First-principles data

## ScLiS2 (R-3m)
r2SCAN results
calculated density: 2.122 g/cm^3
mean nearest-neighbour distance: 2.334 Å
a: 3.798 Å
cell length c: 21.80 Å
mean distance between the lithium site and the 2 closest atoms: 2.247 Å

## As2GaN3 (P3m1, No. 156)
r2SCAN results
calculated density: 4.393 g/cm^3
mean nearest-neighbour distance: 1.925 Å
a: 3.073 Å
mean distance between the arsenic site and the 4 closest atoms: 2.265 Å

## LaIn2HgSi (I4mm, No. 107)
r2SCAN results
calculated density: 7.999 g/cm^3
mean nearest-neighbour distance: 2.841 Å
a: 4.423 Å
cell length c: 12.68 Å
mean distance between the indium site and the 4 closest atoms: 2.910 Å

## BeZn2CdTe4 (Pm)
HSE06 results
calculated density: 5.527 g/cm^3
mean nearest-neighbour distance: 2.580 Å
a: 6.168 Å
unit cell dimension b: 4.300 Å
cell length c: 8.639 Å
β (conventional cell): 90.00 deg

## KI2 (C2/m, No. 12)
PBEsol results
calculated density: 3.149 g/cm^3
mean nearest-neighbour distance: 3.196 Å
a: 9.250 Å
unit cell dimension b: 5.256 Å
cell length c: 13.16 Å
β (conventional cell): 105.1 deg

## MoTa2W3 (P-3m1, No. 164)
r2SCAN results
calculated density: 17.01 g/cm^3
mean nearest-neighbour distance: 2.763 Å
a: 4.522 Å
cell length c: 5.563 Å
mean distance between the molybdenum site and the 8 closest atoms: 2.770 Å

## LiFe2IO6 (R3)
HSE06 results
calculated density: 4.930 g/cm^3
mean nearest-neighbour distance: 1.933 Å
a: 5.359 Å
cell length c: 13.87 Å
mean distance between the iron site and the 6 closest atoms: 2.049 Å

## ZrCu2Zn (Fm-3m, No. 225)
r2SCAN results
calculated density: 8.059 g/cm^3
mean nearest-neighbour distance: 2.668 Å
a: 6.161 Å
mean distance between the zinc site and the 8 closest atoms: 2.668 Å
measured: a = 6.18 Å (diffraction)

## AgBC4N4 (silver tetracyanoborate) (P-43m, No. 215), -2% uniaxial strain parallel to [001]
r2SCAN results
calculated density: 1.955 g/cm^3
mean nearest-neighbour distance: 1.303 Å
shortest C nearest-neighbour distance: 1.150 Å
longest C bond length in the first coordination shell: 1.150 Å
mean transverse strain ε_trans: 0.954 %
measured: unstrained AgBC4N4 (cubic, P-43m): density 1.964 g/cm³ (X-ray density)

## BeHgS2 (Pmn21, No. 31)
r2SCAN results
calculated density: 5.880 g/cm^3
mean nearest-neighbour distance: 2.201 Å
a: 3.712 Å
unit cell dimension b: 7.739 Å
cell length c: 5.382 Å
shortest distance between mercury and a neighbouring atom: 2.511 Å

## AgCoZnGa (F-43m, No. 216)
r2SCAN results
calculated density: 8.910 g/cm^3
mean nearest-neighbour distance: 2.634 Å
a: 6.083 Å
mean distance between the silver site and the 8 closest atoms: 2.634 Å

## Ti3Cu2Pd (P4/mmm, No. 123)
r2SCAN results
calculated density: 7.188 g/cm^3
mean nearest-neighbour distance: 2.695 Å
a: 2.804 Å
cell length c: 11.08 Å
mean distance between the copper site and the 12 closest atoms: 2.722 Å

## AlGaS2F2 (Pm, No. 6)
HSE06+D3 results
calculated density: 2.840 g/cm^3
mean nearest-neighbour distance: 1.897 Å
average distance from Al to the nearest atom: 1.651 Å

## PbMgSnSe3 (Imm2, No. 44)
r2SCAN results
calculated density: 6.235 g/cm^3
mean nearest-neighbour distance: 2.836 Å
a: 4.123 Å
unit cell dimension b: 5.991 Å
cell length c: 12.66 Å
mean distance between the selenium site and the 6 closest atoms: 2.971 Å

## Y2Co4SiGeAs2 (Amm2, No. 38)
r2SCAN results
calculated density: 7.166 g/cm^3
mean nearest-neighbour distance: 2.432 Å
a: 5.637 Å
unit cell dimension b: 5.646 Å
cell length c: 9.670 Å
mean separation ⟨d⟩ between silicon and its 5 closest neighbors: 2.299 Å

## MoW2N6 (C222, No. 21)
r2SCAN results
calculated density: 4.888 g/cm^3
mean nearest-neighbour distance: 1.839 Å
a: 5.807 Å
unit cell dimension b: 10.04 Å
cell length c: 6.384 Å
mean separation ⟨d⟩ between tungsten and its 4 closest neighbors: 1.843 Å